Ni3IrO6 (R3); DFT (r2SCAN); largest atomic moment: 1.37 μB; magnetisation: 0.36 T
CuTiSr (Cmcm, no. 63); DFT (r2SCAN) (remark: the magnetic order is undecided); largest atomic moment: 0.07 μB; magnetisation: 0.02 T; size of the spin polarisation at Fermi level: 22 %
D019 Fe3Sn (P63/mmc); DFT (r2SCAN); largest atomic moment: 2.78 μB; magnetisation: 1.64 T; size of the spin polarisation at Fermi level: 31 %; lead of parallel spins over the best other order: 49 meV per magnetic atom; vs lab value: ordered moment = 2.2 μB (for Fe, saturation magnetisation), saturation magnetisation = 1.48 T (300 K)
CoNiMgCuSe$_4$ (P2$_1$/m, no. 11); r²SCAN+rVV10 (remark: the magnetic order is undecided); largest atomic moment: 2.28 μB; magnetisation: 0.18 T; size of the spin polarisation at Fermi level: 30 %
SnNiY$_2$Se$_6$ (P2$_1$/c, no. 14); r²SCAN+rVV10; largest atomic moment: 1.30 μB; magnetisation: 0.00 T; lead of parallel spins over the best other order: -27 meV per magnetic atom
MoBr$_4$Cl (P$\bar{1}$, no. 2); r²SCAN+U+rVV10; largest atomic moment: 0.97 μB; magnetisation: 0.07 T; lead of parallel spins over the best other order: 1 meV per magnetic atom
InCuBi$_2$O$_6$ (P1, no. 1); r²SCAN+rVV10; largest atomic moment: 0.62 μB; magnetisation: 0.00 T; lead of parallel spins over the best other order: -6.1 meV per magnetic atom
Mn$_3$MoHf$_2$ (P6$_3$/mmc, no. 194); DFT (r2SCAN); largest atomic moment: 2.84 μB; magnetisation: 0.00 T; size of the spin polarisation at Fermi level: 0.00 %; lead of parallel spins over the best other order: -61 meV per magnetic atom
Cr$_2$Cu$_3$F$_{17}$ (P2/c, no. 13); r²SCAN+U+rVV10; largest atomic moment: 1.51 μB; magnetisation: 0.00 T
Fe$_{20}$V$_3$Ta$_5$Lu$_2$ (I$\bar{4}$m2, no. 119); DFT (r2SCAN); largest atomic moment: 2.56 μB; magnetisation: 1.18 T; size of the spin polarisation at Fermi level: 14 %
CuFeRu2O6 (R3); r²SCAN+U; largest atomic moment: 3.80 μB; magnetisation: 0.11 T; size of the spin polarisation at Fermi level: 100 %; lead of parallel spins over the best other order: -21 meV per magnetic atom
AgCuFeCrO4 (Pmm2); r²SCAN+U; largest atomic moment: 3.98 μB; magnetisation: 0.00 T; lead of parallel spins over the best other order: -22 meV per magnetic atom